Calculated properties

compound  symmetry  method  local spin moment on Ni [μB]  experiment
NiSO$_{4}$·H$_{2}$O  C2/c  PBE+U  1.75  -
CdCl2-type NiI$_{2}$  -  MS2  1.44  ordered moment 1.6 μB (for Ni, 4.2 K, neutron diffraction)